First-principles data

| Formula | Symmetry | System | Method | Remark | Result | expt. |
|---|---|---|---|---|---|---|
| AuKNa2O2 | Pnnm | point defect Cl_O, x_Cl = 12.5% | RPBE | - | calculated largest E_g near the Fermi energy 1.434 eV; calculated E_gap (HOMO-LUMO) 0.000 eV | - |
| Mg5ZnS6 | Cmmm | - | HSE06@PBE | - | calculated largest E_g near the Fermi energy 2.416 eV; calculated E_gap (HOMO-LUMO) 2.416 eV | - |
| Al2AsP | R3m | biaxial ε_∥ = +1.2% in (0001) ∥ {111}_cubic | GGA-PBE | - | calculated largest E_g near the Fermi energy 1.443 eV; calculated E_gap (HOMO-LUMO) 1.443 eV | - |
| AlN2Sc | P3m1 | point defect Se_N (site 2 of 6), sublattice concentration 1/18 | GGA-PBEsol | - | calculated largest E_g near the Fermi energy 2.671 eV; calculated E_gap (HOMO-LUMO) 0.000 eV | - |
| F3In | R-3c | point defect Ga_In, sublattice concentration 1/8 | GGA-PBEsol | - | calculated largest E_g near the Fermi energy 4.083 eV; calculated E_gap (HOMO-LUMO) 4.083 eV | undoped F3In (R-3c): band gap = 8.2 eV |
| SSeW | P3m1 | point defect As_Se (site 2 of 4), x_As = 25% | PBE+D3(BJ) | - | calculated largest E_g near the Fermi energy 0.689 eV; calculated E_gap (HOMO-LUMO) 0.000 eV | SSeW (P3m1): optical gap = 1.89 eV (film, 1 layer, 4 K, reflectance contrast and photoluminescence) |
| AlGa2N3 | P3m1 | point defect V_Ga^0 (site 1 of 4), 48-atom supercell | GGA-PBEsol | doubtful | calculated largest E_g near the Fermi energy 0.956 eV; calculated E_gap (HOMO-LUMO) 0.069 eV | AlGa2N3 (alloy, P63mc): band gap = 4.09 eV (film, photoluminescence peak) |
| MoO6W | P4cc | point defect N_O (next to 1 W), sublattice concentration 1/24 | PBE0 | - | calculated largest E_g near the Fermi energy 1.220 eV; calculated E_gap (HOMO-LUMO) 0.000 eV; total magnetization of the cell 1 Bohr magnetons; maximum local spin moment 0.644 Bohr magnetons | - |
| Hf3O8Zr | P2/m | point defect Zr_Hf^0 (site 1 of 2), 24-atom supercell | r²SCAN | - | calculated largest E_g near the Fermi energy 4.308 eV; calculated E_gap (HOMO-LUMO) 4.308 eV | - |
| MgO8W2Zn | P2 | point defect V_W^0 (site 2 of 2), 24-atom supercell | PBE0 | - | calculated largest E_g near the Fermi energy 1.684 eV; calculated E_gap (HOMO-LUMO) 0.000 eV; total magnetization of the cell 6 Bohr magnetons; maximum local spin moment 1.246 Bohr magnetons | - |
| delafossite CuInO2 | R-3m | - | r²SCAN | - | calculated largest E_g near the Fermi energy 0.688 eV; calculated E_gap (HOMO-LUMO) 0.688 eV | - |
| molybdenite (MoS2) | P6_3/mmc | point defect V_S^0, biaxial ε_∥ = +2% on (0001), 24 atoms/cell | HSE | - | calculated largest E_g near the Fermi energy 0.484 eV; calculated E_gap (HOMO-LUMO) 0.484 eV | - |